Computed values

PET-OMat-S (machine-learned potential) predicts that RbCoO₂ (P6₃/mmc, No. 194) has a volume of 12.4 Å³ per atom.
Measurements on Zr (Im-3m) find a volume of 23.72 Å³/atom (diffraction). HSE06 gives fcc Zr a volume of 23.3 Å³ per atom.
PBEsol gives In4NSb3 (I222) (at 4 GPa) a volume of 22.2 Å³ per atom.
r2SCAN gives MgZr4N5 (Immm) (-1.5% biaxial strain in the (001) plane) a volume of 11.5 Å³ per atom.